DFT results

Q: What does r2SCAN+rVV10 give for Pd substituting for Au (8-fold site) in Ca2Au3Zn4Sn [C222] (1 in 9)?
A: The average DOS within approximately ±0.4 eV of the Fermi level is 0.382 states/eV per atom.

Task: estimate the DFT-HSE06 result for HgGa2Se2 [C2/m].
Answer: calculated smallest direct gap 1.920 eV and hole effective mass (harmonic mean over directions) 0.295 m₀

Q: What does DFT-HSE06 give for a ThBaSb2(11-20) slab [R-3m, no. 166] (film 11.5 angstroms in thickness)?
A: The ionization potential (IP) is 3.64 eV.

Q: What does DFT-PBEsol give for Co3NbC4 [Pm-3m, no. 221]?
A: The polycrystalline shear wave velocity is 4.339 km/s and the Debye temperature from elastic wave velocities is 699.6 K.

Task: estimate the DFT-HSE06 result for an orthorhombic tungsten diphosphide(100) slab (film 9.5 angstroms in thickness).
Answer: calculated electronic band gap 0.00 eV
Experiment gives bulk WP2 (Cmc21) a band gap of 0 eV (a metal, no gap).

Task: estimate the DFT-PBEsol result for Cd substituting for Al in BaBi2Al2O7 [R32] (25% Cd).
Answer: total spin magnetic moment of the cell 1 Bohr magnetons and maximum local spin moment 0.316 Bohr magnetons

Q: What does SCAN give for a neutral interstitial O atom in AgHS [C2/m, no. 12] (24-atom supercell)?
A: The calculated largest gap near EF is 0.992 eV and the calculated electronic gap between occupied and empty levels is 0.992 eV.

Task: estimate the DFT-PBEsol result for Pb3SnSe4 [C2/m].
Answer: average volume per atom 27.8 A^3/atom

Task: estimate the HISS result for the (100) surface of Ir8Cu [I4/mmm] (8.1 Å film) (remark: doubtful: it includes the strain energy of another functional's geometry).
Answer: γ_surf 3.28 J m-2

Q: What does DFT-r2SCAN give for Ga incorporated on the Ge sublattice in CaB2GeO6 [R-3, no. 148] (1 out of 4)?
A: The total spin magnetic moment of the cell is 1 Bohr magnetons and the maximum local spin moment is 0.068 Bohr magnetons.

Task: estimate the vdW-DF2 result for ordered Sr0.5Ca0.5Te2 [P4/nbm, no. 125].
Answer: bulk modulus 32 GPa

Q: What does r2SCAN+D3(BJ)-ATM give for the (10-10) surface of Hf6CuTe2 [P-62m] (19.5 Å film)?
A: The average DOS within approximately ±0.2 eV of the Fermi level is 0.793 states/eV per atom.